First-principles data

Q: What does WC give for La4Sc (space group R-3m) (at p = 0.5 GPa)?
A: The DOS within ~0.2 eV of EF is 1.687 states/eV per atom.

Task: estimate the PBEsol result for LuOs4Si4Y (space group Cmmm).
Answer: mean atomic volume 16.3 A^3/atom

Task: estimate the PBEsol result for CrMo2W (space group F-43m).
Answer: longitudinal sound velocity vl (polycrystalline) 6.092 km/s, polycrystalline transverse sound velocity 3.214 km/s and ΘD (elastic) 439.3 K

Q: What does PET-OMat-S (machine-learned potential) give for NiSi (space group Pmmn) (shear strain of +2.25% between the [001] and [010] directions)?
A: The minimum optical phonon frequency ω_min at the Γ point (imaginary modes negative) is 183.7 cm-1.

Task: estimate the PET-OMat-S (machine-learned potential) result for Ge3Ir2Pd (space group P4/mmm).
Answer: mean atomic volume 15.3 A^3/atom

Task: estimate the LDA result for Ag2Rb2SeTe (space group P-6m2).
Answer: mean atomic volume 29.5 A^3/atom

Task: estimate the HISS result for Au4Hf (space group I4/m) (under uniaxial strain of +1% in the [001] direction).
Answer: DOS within ~0.2 eV of EF 0.178 states/eV per atom, strain-induced change in total energy 0.227 meV/atom and axial stress under uniaxial loading (tensile positive) 0.626 GPa

Task: estimate the r2SCAN result for Al5AsGaP5 (space group Cm) (at p = 1 GPa).
Answer: mean atomic volume 20.7 A^3/atom

Q: What does PBEsol give for Ge6S2SeTe3 (space group C2/m)?
A: The mean atomic volume is 22.7 A^3/atom.

Task: estimate the MACE-MPA-0 (machine-learned potential) result for AuCa2Zn3 (space group R-3m).
Answer: elastic stiffness coefficient c44 25.74 GPa, Poisson's ratio νH in the Hill approximation 0.300, longitudinal sound velocity vl (polycrystalline) 3.725 km/s, polycrystalline transverse sound velocity 1.990 km/s and ΘD (elastic) 242.3 K

Q: What does LDA give for S4Ti5 (space group I4/m) (remark: doubtful: it includes the strain energy of another functional's geometry)?
A: The heat of formation is -1.53 eV/atom.

Task: estimate the r2SCAN result for Cu3GeY (space group P4mm) (cell parameters taken from YPt3Ge).
Answer: ρλ along the c-axis 11.62 10⁻¹⁶ Ω m²

Q: What does PBEsol give for rock-salt NSc (under uniaxial strain of +3% in the [111] direction)?
A: The minimum optical phonon frequency ω_min at the Γ point (imaginary modes negative) is 279.5 cm-1.

Q: What does PBEsol give for Ca3GaO (space group Pm-3m)?
A: The mean atomic volume is 21.2 A^3/atom.

Q: What does MS-PBEl give for BiCd4P2Rb (space group R-3m)?
A: The DOS within ~0.2 eV of EF is 0.121 states/eV per atom.

Task: estimate the PBEsol result for ClFr2I5Mn (space group I4mm).
Answer: longitudinal sound velocity vl (polycrystalline) 1.766 km/s, polycrystalline transverse sound velocity 0.986 km/s and ΘD (elastic) 96.35 K

Q: What does PET-MAD-S 1.6 (machine-learned potential) give for Ge2HfMoNb2 (space group I4mm)?
A: The minimum optical phonon frequency ω_min at the Γ point (imaginary modes negative) is 83.16 cm-1.

Task: estimate the PBEsol+DMFT result for AlCu3S4 (space group I-42m) (under uniaxial strain of +0.75% in the [001] direction).
Answer: maximum long-time d-shell magnetic moment in the paramagnetic phase 0.037 μB, max. instantaneous d moment 0.486 μB and m*/m_band 1.033

Experiment gives SrZnO2 (Pnma) a band gap of 3.95 eV (nanostructure, optical absorption edge).
Task: estimate the M06-SX result for SrZnO2 (space group P3121).
Answer: theoretical direct gap Eg,dir 4.115 eV

Task: estimate the r2SCAN+D3(BJ) result for S8SnTi2Zr (space group P2/m).
Answer: mean atomic volume 21.1 A^3/atom

Task: estimate the HSE06 result for Sr2ZrSnO6 (space group Pm).
Answer: heat of formation -2.72 eV/atom

Task: estimate the PBEsol result for AlBO4Zn (space group I-4).
Answer: bulk modulus K 153 GPa

Q: What does PBEsol give for B2MoSc (space group Amm2) (remark: without LO-TO splitting)?
A: The top zone-centre optical mode is 743 cm-1.

Q: What does GFN1-xTB (tight binding) give for In3GaAlP5 (space group Cm) (at 4 GPa)?
A: The mean atomic volume is 23.1 A^3/atom.